Simulation summary

crystal & symmetry & case & method & remark & result & lab value \\
\hline
Mg2TiGeO6 & R3 & +1.5% biaxial strain in the (0001) plane, other dimensions held & MACE-MPA-0 (machine-learned potential) & - & energy relative to the unstrained cell 6.240 meV/atom; mean in-plane stress, positive in tension 6.278 GPa & - \\
orthorhombic TiMo & #65 & - & r²SCAN & - & lattice constant a 3.180 Å; lattice constant b 4.666 Å; lattice constant c 4.274 Å; density 7.532 g/cm³; mean distance to the nearest neighbour 2.663 Å; shortest distance from Mo to another atom 2.663 Å & - \\
trigonal InAu2Sb3 & #156 & - & PET-OMAD-S (machine-learned potential) & - & elastic constant C44 2.40 GPa & - \\
orthorhombic SnSiO4 & #65 & (001) biaxial strain, ε = +0.5% & rigid-ion Morse (force field) & - & energy relative to the unstrained cell 0.755 meV/atom; mean in-plane stress, positive in tension 2.390 GPa & - \\
trigonal CoAgGa & #156 & AFM, alternating (0001) planes & vdW-DF-cx & - & density of states within about 0.4 eV of the Fermi level 0.866 states/eV per atom; largest spin moment on one atom 1.009 μB; energy relative to the ferromagnetic start 5.79 meV per Co atom & - \\
GeSSe & P3m1 & - & LDA & - & energy of formation -0.23 eV per atom & - \\
Ge5SiN8 & I-4 & - & GGA-PBE & - & volume 11.4 Å³ per atom & - \\
wurtzite ZnS & - & - & PBE+D3(BJ) & - & lowest optical phonon at the zone centre (negative if imaginary) 66.03 cm⁻¹ & - \\
triclinic MnIrB2P2 & #1 & - & GGA-PBE & doubtful & density of states within about 0.2 eV of the Fermi level 0.188 states/eV per atom & - \\
GeSb2Te4 & - & sheet & LAK & doubtful & electron affinity 4.43 eV & - \\
LiAgGeO3 & Pmm2 & - & r²SCAN & doubtful: it includes the strain energy of another functional's geometry & energy of formation -1.43 eV per atom & - \\
cubic SrNbO3 & - & uniaxial [110] strain of -1% & r²SCAN & doubtful & density of states within about 0.2 eV of the Fermi level 0.242 states/eV per atom & - \\
Sc2InGaO6 & P-6m2 & - & SevenNet-0+D3(BJ) (machine-learned potential) & - & bulk modulus 167 GPa & - \\
tetragonal VF2Cl & #123 & (110) biaxial strain, ε = +0.5% & GGA-PBE & - & volume 18.2 Å³ per atom & - \\
tetragonal CrFeTeO6 & #102 & - & PBE+U & - & lattice constant a 4.652 Å; lattice constant c 9.190 Å & - \\
C40 TaGe2 & - & uniaxial [0001] strain of +1.5% & r²SCAN & - & density of states within about 0.2 eV of the Fermi level 0.378 states/eV per atom & - \\
tetragonal Th2BiN2 & #139 & P = 2 GPa & GGA-PBEsol & - & density of states within about 0.2 eV of the Fermi level 0.176 states/eV per atom & - \\
NiAs-type NiSe & - & - & r²SCAN & - & volume 15.2 Å³ per atom & volume 15.55 Å³/atom (diffraction) \\
monoclinic HfTi2NbN4 & #10 & P = 8 GPa & GGA-PBEsol & - & longest distance from Ti to its first shell of neighbours 2.111 Å; change in volume -2.501 % & - \\
3R graphite (C) & - & (0001) biaxial strain, ε = +0.75% & rev-vdW-DF2 & - & volume 8.9 Å³ per atom & unstrained C (R-3m): volume 8.74 Å³/atom (diffraction) \\
monoclinic W4S5Se3 & #6 & ordered Pm structure with 35% unlike-atom pairs & SCAN & - & theoretical smallest direct gap 1.193 eV & - \\
trigonal HfTi2N3 & #164 & uniaxial [0001] strain of -1% & GGA-PBEsol & - & density of states within about 0.2 eV of the Fermi level 0.345 states/eV per atom; energy relative to the unstrained cell 1.206 meV/atom; uniaxial stress, positive in tension -3.823 GPa & - \\
Sc3InN4 & Pm-3m & - & SevenNet-0 (machine-learned potential) & - & bulk modulus 200 GPa & - \\
monoclinic Ti2SiGe & #10 & (001) biaxial strain, ε = +3% & GGA-PBE & - & density of states within about 0.2 eV of the Fermi level 0.583 states/eV per atom; energy relative to the unstrained cell 17.74 meV/atom; mean in-plane stress, positive in tension 5.743 GPa & - \\
tetragonal MnFe2Ni9 & #123 & (110) biaxial strain, ε = +1.5% & GGA-PBEsol & - & lattice constant a 3.507 Å; lattice constant c 10.64 Å; density 8.825 g/cm³; mean distance to the nearest neighbour 2.450 Å; shortest distance from Fe to its first shell of neighbours 2.450 Å; longest distance from Fe to its first shell of neighbours 2.509 Å & - \\
monoclinic ZrPtS4 & #10 & uniaxial [010] strain of +1.2% & LDA & - & theoretical band gap 0.44 eV & - \\
Ga2PAs & R3m & R3m order with 38% unlike pairs & PET-MAD-S 1.6 (machine-learned potential) & - & energy relative to the R3m order with 25% unlike pairs 0.741 meV/atom & - \\
tetragonal EuMnCoAs2 & #119 & uniaxial [110] strain of +2.4% & GGA-PBEsol & - & lattice constant a 3.975 Å; lattice constant c 10.37 Å; density 8.431 g/cm³; mean distance to the nearest neighbour 2.467 Å; shortest distance from Eu to its first shell of neighbours 3.121 Å; longest distance from Eu to its first shell of neighbours 3.266 Å & - \\
tetragonal RbAgCuBr4 & #119 & - & r²SCAN & - & volume 34.9 Å³ per atom & - \\
TiBiFe2O6 & R3 & +4.5% biaxial strain in the (0001) plane & GGA-PBEsol & - & volume 11.6 Å³ per atom & - \\
VWSe4 & - & ultrathin sheet & WC & - & density of states within about 0.2 eV of the Fermi level 0.609 states/eV per atom & - \\
cubic perovskite CaHfO3 & #221 & P = 9 GPa & GW (G₀W₀@LDA) & - & theoretical smallest direct gap 6.216 eV & - \\